DFT results

AlGa2P2As (No. 156)
functional: PBEsol
lattice constant a: 3.903 Å
lattice constant c: 9.569 Å
density: 3.990 g/cm³
mean distance to the nearest neighbour: 2.373 Å

CsCl-type ruthenium monosilicide, (001) biaxial strain, ε = +1%
functional: PBEsol
calculated band gap: 0.00 eV
lab value: unstrained RuSi (P213): band gap = 0.31 eV (activated resistivity)